DFT results

According to PBEsol, a (11-20) slab of hexagonal close-packed Y (9.0 Å thick) has a workfunction of 3.0 eV. Measurements on Y (hcp, P63/mmc) find a work function of 3.1 eV (polycrystal). According to LDA, a (110) slab of half-Heusler SnNiZr (6.4 Å thick) has a workfunction of 4.4 eV. At the AM05 level, a slab model of the (110) surface of CdLa (about 11 Å thick, with magnesium in place of the outermost cadmium) shows a workfunction of 2.2 eV. At the PBE level, the (110) surface of rock-salt ZnO (Fm-3m) (7.7 Å film) shows a workfunction of 5.0 eV. Experimentally, ZnO (P63mc) has a work function of 4.6 eV. At the r2SCAN level, a (001) slab of face-centered cubic Ir (3.8 Å thick) shows a workfunction of 5.8 eV. When the (001) surface of Ir (Fm-3m) is measured, the work function is 5.67 eV (fcc, single crystal, (001) face). According to PBEsol, the (10-10) surface of MnFeTe2 (P-3m1) (10.6 Å film) has a workfunction of 4.6 eV. According to rev-vdW-DF2, the (110) surface of MoGeSi (I4mm) (9.2 Å film) has a workfunction of 4.5 eV. At the PBEsol level, a (110) slab of body-centered cubic Nb (14.0 Å thick) shows a workfunction of 4.2 eV. As measured, the (110) surface of Nb (Im-3m) has a work function of 4.63 eV ((110) face). According to PBEsol, a (010) slab of orthorhombic CuCoV (Imm2) (7.0 Å thick) has a workfunction of 4.6 eV. At the LDA level, a (100) slab of orthorhombic NiGe (Pnma) (10.5 Å thick) shows a workfunction of 4.9 eV. According to PBE, a (11-20) slab of trigonal PbSiC2 (P3m1) (5.1 Å thick) (remark: doubtful) has a workfunction of 4.7 eV. According to PBE, a (111) slab of B32 ZnLi (7.1 Å thick) has a workfunction of 2.9 eV.